tetragonal Zr$_2$GeSnO$_8$ in No. 82; N12 (remark: doubtful); hole conductivity effective mass (directional harmonic mean) 3.347 m0
tetragonal In$_2$AgZr in No. 123; GGA-PBEsol; bulk modulus B$_0$ 101 GPa
InGaN2 in P3m1, -1% uniaxial strain along [0001]; HSE; calculated minimum direct band gap 1.532 eV; strain energy 1.181 meV atom⁻¹; stress along the uniaxial loading direction (positive for tension) -2.752 GPa [experimental value: In0.5Ga0.5N (alloy, wurtzite, P63mc): band gap = 1.75 eV (film, 295 K, optical absorption)]
tetragonal RuMoV$_2$ in No. 123; DFT-LDA; density of states N(E) averaged over approximately E$_F$ ± 0.2 eV 0.542 states/eV per atom; Fermi velocity averaged over the Fermi surface 4.351 10⁵ m/s
trigonal IrPbRbH$_6$ in No. 156; r²SCAN; length of lattice vector a 5.137 Å; lattice constant c 5.651 Å; mass density 6.313 g/cc; average nearest-neighbor distance 1.884 Å
rhombohedral SrCs$_2$S$_2$O$_8$ in No. 166; GGA-PBEsol; cell volume per atom 16.4 A^3/atom
orthorhombic Zn$_4$MgSeTe$_4$ in No. 44; DD-r2SCANH+SOC; calculated VBM–CBM gap 2.46 eV
monoclinic NbAg$_2$LiSe$_2$S$_2$ in No. 3; optB88-vdW; cell volume per atom 28.5 A^3/atom
triclinic Zn$_2$Cu$_4$Ge$_2$Se$_5$S$_3$ in No. 1; GGA-PBEsol; enthalpy of formation -0.39 eV per atom
Mg5TiGa2 in C222; PBEsol+DMFT; maximum dynamically screened moment of a d shell in the paramagnetic state 0.851 μB; largest instantaneous d-electron local moment 1.931 μB; ratio of the quasiparticle effective mass to the band mass 1.421
tetragonal Zn$_2$CdMgO$_4$ in No. 111; GW (G₀W₀@HSE06); calculated minimum direct band gap 2.889 eV
tetragonal MgNa$_2$SiSe$_4$ in No. 121; TASK; calculated minimum direct band gap 3.903 eV